DFT results

tetragonal BaO2 (I4/mmm, No. 139), -1.5% biaxial strain in the (110) plane by r²SCAN (remark: without LO-TO splitting) → highest zone-center phonon 924 cm⁻¹; vs experiment: unstrained BaO2 (I4/mmm): highest zone-centre phonon 843 cm⁻¹ (powder, Raman)
Ni4Au (R-3m, No. 166) by r²SCAN (remark: without LO-TO splitting) → highest zone-center phonon 280 cm⁻¹